Ni₃NbSe₅ [Pnma, #62] by r2SCAN+rVV10 -> magnetic moment 0.00 μB per atom
CoCd₂O₄ [Fddd, #70] by r²SCAN -> formation energy -1.08 eV per atom
Zr3N4 [Pnma] by r²SCAN -> volume 11.8 Å³ per atom; vs lab value: Zr3N4 (I-43d): volume 10.94 Å³/atom (diffraction)
Nb4V3Mn11 [P-3m1], (01-12) surface by r²SCAN -> surface energy 2.42 J/m²
FeBi₂Te₅ [I4/mmm, #139] by r2SCAN+rVV10 -> density 7.48 g/cm³, energy above competing phases 198 meV/atom, cohesive energy 2.83 eV/atom, states at Fermi level 0.48 per eV per atom
HfNiYN₃ [P4/nmm, #129] by r²SCAN -> density 8.73 g/cm³, energy above competing phases 310 meV/atom, cohesive energy 6.00 eV/atom, states at Fermi level 0.24 per eV per atom
chalcopyrite LiInTe2 [I-42d], (110) surface by r²SCAN -> ionization energy 5.85 eV
ThLaCaB₃N₆ [P-1, #2] by the Wannier-Mott model (on r2SCAN's masses and permittivity) (remark: by the Wannier-Mott model) -> calculated binding energy of the exciton that the optical gap counts 0.23 eV